GGA-PBE predicts that VMo3Ge4Si4 [Imm2] has a unit-cell parameter a of 4.611 Å, a lattice parameter b of 9.224 Å, a c lattice constant of 8.086 Å, a calculated density of 7.162 g/cm3, an average nearest-neighbor distance of 2.624 Å and a shortest bond length from Si to its first coordination sphere of 2.610 Å.

r²SCAN predicts that ZrTaPtZn [P4mm] has a unit-cell parameter a of 3.444 Å, a c lattice constant of 5.862 Å, a calculated density of 12.72 g/cm3 and an average nearest-neighbor distance of 2.796 Å.

GGA-PBEsol gives ordered TiSi0.5Ge0.5 [C2/m] (-2.4% biaxial strain parallel to (010)) a unit-cell parameter a of 4.260 Å, a lattice parameter b of 3.728 Å, a c lattice constant of 7.342 Å, a calculated density of 5.616 g/cm3, an average nearest-neighbor distance of 2.593 Å and a shortest bond length from Ge to its first coordination sphere of 2.663 Å.

r²SCAN+rVV10 gives CdSnO2 [P4mm] a unit-cell parameter a of 3.885 Å, a c lattice constant of 4.411 Å, a calculated density of 6.565 g/cm3 and an average nearest-neighbor distance of 2.185 Å.

r²SCAN predicts that AgIn [P3m1] (+1.6% biaxial strain parallel to (0001)) has a unit-cell parameter a of 3.271 Å, a c lattice constant of 18.40 Å, a calculated density of 8.678 g/cm3, an average nearest-neighbor distance of 2.926 Å, a shortest bond length from In to its first coordination sphere of 2.944 Å and a d_max from In to its first coordination shell of 3.271 Å.

rev-vdW-DF2 predicts that Ge2SbAuTe5 [P3m1] (+1% biaxial strain parallel to (0001)) has a unit-cell parameter a of 4.288 Å, a c lattice constant of 15.70 Å, a calculated density of 7.321 g/cm3, an average nearest-neighbor distance of 2.951 Å, a shortest bond length from Ge to its first coordination sphere of 2.959 Å and a d_max from Ge to its first coordination shell of 3.019 Å.

GGA-PBE predicts that In3AsSb2 [I4/mmm] (-1.5% biaxial strain parallel to (001)) has a unit-cell parameter a of 4.194 Å, a c lattice constant of 18.21 Å, a calculated density of 6.875 g/cm3, an average nearest-neighbor distance of 2.904 Å, a shortest bond length from In to its first coordination sphere of 2.835 Å and a d_max from In to its first coordination shell of 3.183 Å.

PBE+D3(BJ) predicts that gamma-InSe (-2% [0001] uniaxial strain) has a unit-cell parameter a of 4.053 Å, a c lattice constant of 24.42 Å, a calculated density of 5.559 g/cm3, an average nearest-neighbor distance of 2.662 Å, a shortest bond length from Se to its first coordination sphere of 2.661 Å and a d_max from Se to its first coordination shell of 2.662 Å. In experiments on unstrained InSe (rhombohedral, R3m), a = 4 Å (X-ray diffraction) and the density is 5.59 g/cm³.

GGA-PBEsol predicts that Li2BiAsO6 [R3] has a unit-cell parameter a of 5.188 Å, a c lattice constant of 14.15 Å, a calculated density of 5.945 g/cm3 and an average nearest-neighbor distance of 1.926 Å.

PBE+D3(BJ) gives PbSiP2 [R3m] (-1.6% biaxial strain in the (0001) plane) a unit-cell parameter a of 3.675 Å, a calculated density of 4.996 g/cm3, an average nearest-neighbor distance of 2.336 Å, a shortest bond length from P to its first coordination sphere of 2.194 Å, a d_max from P to its first coordination shell of 2.323 Å and a strain perpendicular to the (0001) plane of 0.211 %.

GGA-PBEsol predicts that Mg2Zn3O5 [R3m] (-1% biaxial strain in the (10-10) plane) has a unit-cell parameter a of 3.250 Å, a c lattice constant of 38.92 Å, a calculated density of 4.593 g/cm3, an average nearest-neighbor distance of 1.963 Å, a shortest bond length from O to its first coordination sphere of 1.959 Å and a d_max from O to its first coordination shell of 1.980 Å.

GGA-PBE predicts that ordered In0.75Ga0.25Sb [R3m] (+2.25% [0001] uniaxial strain) has a unit-cell parameter a of 4.605 Å, a c lattice constant of 92.41 Å, a calculated density of 5.290 g/cm3, an average nearest-neighbor distance of 2.823 Å, a shortest bond length from In to its first coordination sphere of 2.854 Å and a d_max from In to its first coordination shell of 2.906 Å.

GGA-PBEsol gives monoclinic WO3 [P21/c] (-2% biaxial strain in the (001) plane) a unit-cell parameter a of 7.463 Å, a lattice parameter b of 7.348 Å, a c lattice constant of 7.763 Å, a calculated density of 7.237 g/cm3, an average nearest-neighbor distance of 1.810 Å and a shortest bond length from O to its first coordination sphere of 1.777 Å. As measured, WO3 (monoclinic, P21/c) has a = 7.297, b = 7.528, c = 7.68 Å (powder, P21/n setting, XRD Rietveld refinement, on the paper's own axes). As measured, unstrained WO3 (P21/c) has a density of 7.16 g/cm³.

GGA-PBEsol predicts that Cd2MgS3 [P3m1] has a unit-cell parameter a of 4.086 Å, a c lattice constant of 9.976 Å, a calculated density of 3.975 g/cm3, an average nearest-neighbor distance of 2.485 Å, a shortest bond length from Cd to its first coordination sphere of 2.517 Å and a d_max from Cd to its first coordination shell of 2.528 Å.

GGA-PBE gives ordered Hf0.75Ti0.25O2 [P-4m2] (under an applied pressure of 12 GPa) a unit-cell parameter a of 3.505 Å, a c lattice constant of 10.15 Å, a calculated density of 9.472 g/cm3, an average nearest-neighbor distance of 2.024 Å, a shortest bond length from Hf to its first coordination sphere of 2.032 Å and a d_max from Hf to its first coordination shell of 2.043 Å.

GGA-PBE gives ZrNBr [Cmmm] (under an applied pressure of 6 GPa) a unit-cell parameter a of 6.762 Å, a lattice parameter b of 9.844 Å, a c lattice constant of 3.337 Å, a calculated density of 5.537 g/cm3, an average nearest-neighbor distance of 2.281 Å and a mean first-shell distance ⟨R⟩ for the Zr site of 2.107 Å.

GGA-PBE predicts that Tm4Ni13C4 [Cmmm] has a unit-cell parameter a of 11.66 Å, a lattice parameter b of 11.93 Å and a c lattice constant of 3.825 Å.

GGA-PBE gives ordered Ni2Ge0.5Si0.5 [P-6m2] a unit-cell parameter a of 3.971 Å, a c lattice constant of 5.050 Å, a calculated density of 8.079 g/cm3 and an average nearest-neighbor distance of 2.354 Å.

GGA-PBEsol predicts that tetragonal Ru2Si3 [P-4c2] (-1.5% [001] uniaxial strain) has a unit-cell parameter a of 5.575 Å, a c lattice constant of 8.712 Å, a calculated density of 7.026 g/cm3, an average nearest-neighbor distance of 2.316 Å, a shortest bond length from Ru to its first coordination sphere of 2.293 Å and a d_max from Ru to its first coordination shell of 3.007 Å. Experimentally, unstrained Ru2Si3 (tetragonal, P-4c2) has a density of 6.93 g/cm³ (X-ray density). Experimentally, unstrained Ru2Si3 (P-4c2) has a = 5.526, c = 8.823 Å (diffraction).

GGA-PBEsol predicts that GeSi7 [R3] has a unit-cell parameter a of 9.394 Å, a c lattice constant of 5.743 Å, a calculated density of 3.056 g/cm3 and an average nearest-neighbor distance of 2.352 Å.

rev-vdW-DF2 gives Pt3Se4Te2 [P3m1] (-1% biaxial strain parallel to (0001)) a unit-cell parameter a of 3.853 Å, a c lattice constant of 15.27 Å, a calculated density of 9.779 g/cm3, an average nearest-neighbor distance of 2.587 Å, a shortest bond length from Te to its first coordination sphere of 2.647 Å and a d_max from Te to its first coordination shell of 2.653 Å.

GGA-PBEsol predicts that ordered In0.25Ga0.75N [P-4m2] has a unit-cell parameter a of 3.255 Å, a c lattice constant of 9.292 Å, a calculated density of 6.409 g/cm3, an average nearest-neighbor distance of 1.979 Å, a shortest bond length from N to its first coordination sphere of 1.954 Å and a d_max from N to its first coordination shell of 2.130 Å.

DFT-LDA gives SnSi3O8 [C2] (-0.5% uniaxial strain along [001]) a unit-cell parameter a of 7.011 Å, a lattice parameter b of 6.947 Å, a c lattice constant of 7.041 Å, a calculated density of 3.205 g/cm3, an average nearest-neighbor distance of 1.645 Å and a shortest bond length from Si to its first coordination sphere of 1.612 Å.

GGA-PBEsol gives InGa2Al3As6 [Cm] a unit-cell parameter a of 7.030 Å, a lattice parameter b of 12.17 Å, a c lattice constant of 7.039 Å, a calculated density of 4.592 g/cm3, an average nearest-neighbor distance of 2.465 Å and a cell angle beta (conventional cell) of 109.5 °.

PBE+U gives GdLaNi7 [R-3m] a unit-cell parameter a of 5.015 Å and a c lattice constant of 36.33 Å.

GGA-PBE predicts that ordered Ga0.5Al0.5P [R3m] (-1.5% biaxial strain parallel to (0001)) has a unit-cell parameter a of 3.825 Å, a c lattice constant of 19.59 Å, a calculated density of 3.183 g/cm3, an average nearest-neighbor distance of 2.302 Å, a shortest bond length from P to its first coordination sphere of 2.225 Å and a d_max from P to its first coordination shell of 2.383 Å.

GGA-PBEsol predicts that LiCaAlF6 [P-31c] has a unit-cell parameter a of 5.003 Å, a c lattice constant of 9.634 Å, a calculated density of 2.989 g/cm3, an average nearest-neighbor distance of 1.888 Å, a shortest bond length from Li to its first coordination sphere of 2.003 Å and a d_max from Li to its first coordination shell of 2.003 Å. Measurements on it find a = 5.02, c = 9.67 Å (colquiriite) and a density of 2.99 g/cm³ (trigonal, 300 K).

GGA-PBEsol gives Cd3HgTe4 [P-43m] (at 2 GPa) a unit-cell parameter a of 6.409 Å, a calculated density of 6.612 g/cm3, an average nearest-neighbor distance of 2.773 Å, a shortest bond length from Hg to its first coordination sphere of 2.786 Å, a d_max from Hg to its first coordination shell of 2.786 Å and a volume strain ε_V of -4.201 %.

r²SCAN gives Ti3Nb3Al2C4 [P-3m1] (+1% biaxial strain parallel to (0001)) a unit-cell parameter a of 3.128 Å, a c lattice constant of 18.80 Å, a calculated density of 5.466 g/cm3, an average nearest-neighbor distance of 2.276 Å, a shortest bond length from Al to its first coordination sphere of 2.887 Å and a d_max from Al to its first coordination shell of 3.128 Å.

GGA-PBE gives HfMoN2 [P-6m2] a unit-cell parameter a of 2.958 Å, a c lattice constant of 5.823 Å, a calculated density of 11.38 g/cm3, an average nearest-neighbor distance of 2.211 Å, a shortest bond length from N to its first coordination sphere of 2.176 Å and a d_max from N to its first coordination shell of 2.316 Å.

r²SCAN predicts that ordered W0.5Mo0.5O3 [Cmm2] has a unit-cell parameter a of 10.72 Å, a lattice parameter b of 10.74 Å, a c lattice constant of 3.912 Å, a calculated density of 5.540 g/cm3, an average nearest-neighbor distance of 1.774 Å and a shortest bond length from Mo to its first coordination sphere of 1.726 Å.

GGA-PBE predicts that Bi2O2Se [I4/mmm] has a unit-cell parameter a of 3.924 Å, a c lattice constant of 12.39 Å, a calculated density of 9.204 g/cm3, an average nearest-neighbor distance of 2.536 Å, a shortest bond length from Bi to its first coordination sphere of 2.341 Å and a d_max from Bi to its first coordination shell of 2.341 Å. In the lab, it shows a = 3.89 Å (body-centred tetragonal layered, X-ray diffraction).